Calculated properties

Calculations on GaP (#205) with GFN1-xTB (tight binding) yield a volume of 21.0 Å³ per atom. Experimentally, GaP (F-43m) has a volume of 20.24 Å³/atom (diffraction).